First-principles data

- ZrRh3B (Pm-3m, No. 221): optB88-vdW theoretical energy band gap 0.00 eV
- monoclinic WO3 (P21/c, No. 14), pressure: 5 GPa: DFT-PBEsol average volume per atom 12.1 Å^3/atom; vs measured: WO3 (P21/c) at ambient pressure: volume 13.22 Å³/atom (diffraction)
- MgCN2 (R-3m, No. 166): DFT-PBEsol frequency of the lowest Γ-point optical mode (negative values denote imaginary frequencies) 257.0 cm⁻¹, direction-averaged lattice contribution to the thermal conductivity at 300 K 24.27 W/mK, lattice thermal conductivity κ_⊥ (normal to c) at 300 K 23.18 W/mK, lattice thermal conductivity parallel to c (300 K) 26.43 W/mK, Tr(κ_L)/3 at 300 K with zero isotopic mass variance 25.02 W/mK
- Sc2PdGa3 (P3m1): DFT-PBEsol N(E) within ~0.2 eV of E_F 0.643 states/eV per atom, shear modulus (VRH average) 39.62 GPa, VRH-averaged elastic modulus E 103.5 GPa, elastic tensor component C11 174.2 GPa, elastic tensor component C12 88.43 GPa, elastic tensor component C13 74.67 GPa